Q: What does r²SCAN+U+rVV10 give for W2HCl5 (Cm)?
A: The formation energy is -0.82 eV per atom.

Task: estimate the r²SCAN+rVV10 result for CsMn3AuTe4 (Ima2).
Answer: volume 33.9 Å³ per atom

Task: estimate the r²SCAN+rVV10 result for AgCuZnAlSe4 (P3m1).
Answer: magnetic moment 0.00 μB per atom

Task: estimate the r²SCAN result for NaSrVSiO6 (F-43m).
Answer: volume 9.9 Å³ per atom

Q: What does an optimally tuned hybrid (PBE-based, with a spin-orbit correction) give for Ba3TeO6 (P2_1/c)?
A: The calculated excess of the least direct gap over the band gap, by the optimally tuned hybrid is 0.00 eV.

Task: estimate the G0W0 from r²SCAN, with spin-orbit coupling where it matters, averaged at 300 K, over all directions result for BaIn2P2 (R-3m).
Answer: mean hole mass by G0W0 0.18 mₑ

Q: What does r²SCAN give for InSiSe3 (P-31m)?
A: The electronic permittivity by r2SCAN is 7.69.

Task: estimate the r²SCAN result for LaPdO2 (P4/mmm).
Answer: formation energy -2.16 eV per atom

Task: estimate the harmonic phonons (r²SCAN+U, with PBEsol+U's Born charges) result for CuNi4O5 (P-1).
Answer: lowest optical phonon at Γ (negative if imaginary) by r2SCAN+U 148 cm⁻¹, highest phonon at Γ without the LO shift by r2SCAN+U 550 cm⁻¹, lowest phonon among the waves that double the cell (negative if imaginary) by r2SCAN+U 81 cm⁻¹, most imaginary phonon (negative, or 0 if there is none) by r2SCAN+U 0 cm⁻¹, top of the phonon spectrum by r2SCAN+U 577 cm⁻¹ and mean phonon frequency by r2SCAN+U 316 cm⁻¹

Q: What does r²SCAN give for Zr5Si4 (211) (P4_12_12)?
A: The surface energy is 2.03 J/m².

Q: What does r²SCAN give for Pd2Ga (Pnma)?
A: The bulk modulus is 165 GPa.

Q: What does r²SCAN give for NbIr2B2 (Cc)?
A: The shear modulus is 112 GPa and the Young's modulus is 299 GPa.

Task: estimate the Boltzmann equation in PET-MAD, on a structure that the potential relaxed and DFT didn't result for Sn3TeSe2 (Pnma) (temperature: 300).
Answer: mean lattice thermal conductivity at 300 K by the Boltzmann equation in a learned potential 1.27 W/(m K), lattice thermal conductivity in its best direction at 300 K by the Boltzmann equation in a learned potential 2.59 W/(m K), mean lattice thermal conductivity with one isotope of each element at 300 K by the Boltzmann equation in a learned potential 1.29 W/(m K), mean width of the phonons, as a share of their frequency, at 300 K by the Boltzmann equation in a learned potential 1.90 %, share of the lattice thermal conductivity that is tunnelling between modes at 300 K by the Boltzmann equation in a learned potential 11.65 % and share of the heat-carrying phonons' scattering that is by four-phonon collisions at 300 K by the Boltzmann equation in a learned potential 12.5 %

Task: estimate the Boltzmann equation in r²SCAN+rVV10 result for Sr4SiBi4 (P-43n) (temperature: 300).
Answer: mean lattice thermal conductivity at 300 K by the Boltzmann equation in r2SCAN 1.11 W/(m K), lattice thermal conductivity in its worst direction at 300 K by the Boltzmann equation in r2SCAN 1.11 W/(m K), ratio of the best direction's lattice thermal conductivity to the worst's at 300 K by the Boltzmann equation in r2SCAN 1.00 and mean width of the phonons, as a share of their frequency, in r2SCAN with dispersion forces at 300 K 1.6 %

Q: What does r²SCAN give for GaO (101) (I4/mmm)?
A: The surface energy is 0.68 J/m².

Task: estimate the r²SCAN+rVV10 result for K3V5O14 (P-1).
Answer: volume 14.2 Å³ per atom
When K3V5O14 (P31m) is measured, the volume is 14.72 Å³/atom (100 K, diffraction).

Task: estimate the strained cells' levels (r²SCAN, without spin-orbit coupling) result for LiAuGa2Te4 (I-42m) (temperature: 600, bands: hse06, carriers: electrons, doping: 19).
Answer: electrons' deformation potential 3.8 eV

Q: What does r²SCAN+rVV10 give for InAlP2 (102) (I-42d)?
A: The surface energy is 1.00 J/m².

Task: estimate the r²SCAN result for Sc2SiBSe (11-22) (P-6m2).
Answer: work function 3.53 eV

Task: estimate the r²SCAN+rVV10 result for InPSe2S2 (P-4).
Answer: formation energy -0.41 eV per atom

Task: estimate the r²SCAN result for LaSiP3 (Pna21).
Answer: volume 22.2 Å³ per atom

Q: What does r²SCAN+rVV10 give for Zn3InNS3 (R3m)?
A: The shear modulus is 38 GPa and the Young's modulus is 101 GPa.

Q: What does r²SCAN give for Sc2Hf5N8 (I4/mmm)?
A: The formation energy is -1.95 eV per atom.

Task: estimate the r²SCAN+rVV10 result for CdAs2 (Aea2).
Answer: volume 27.0 Å³ per atom

Task: estimate the Boltzmann equation in the hybrid HSE06 result for β-KSiH3 (Pnma) (temperature: 300).
Answer: mean width of the phonons, as a share of their frequency, at 300 K by the Boltzmann equation in HSE06 12.47 %

Q: What does r²SCAN give for Cs6Rb2HfSnO8 (P1)?
A: The formation energy is -1.90 eV per atom.

Q: What does r²SCAN+U give for Mg3TiO4 (I4/mmm)?
A: The formation energy is -2.85 eV per atom.

Task: estimate the HSE06+D3 result for orthorhombic SiS2 (Ibam).
Answer: calculated band gap 3.75 eV

Q: What does r²SCAN+rVV10 give for Mg8Ru5Os3B32 (Pm)?
A: The formation energy is -0.23 eV per atom.

Q: What does r²SCAN, from the optical spectrum give for Li5Cu12Al12 (I-43m) (wavelength: 1240, thickness: 10)?
A: The plasma energy of the free electrons is 3.43 eV.

Q: What does r²SCAN give for Li10Au3Zn4GaAl2As10 (051) (C2)?
A: The surface energy is 0.56 J/m².

Q: What does r²SCAN give for Cu2CdSiS4 (001) (I-42m) (remark: may be polar)?
A: The surface energy is 1.31 J/m².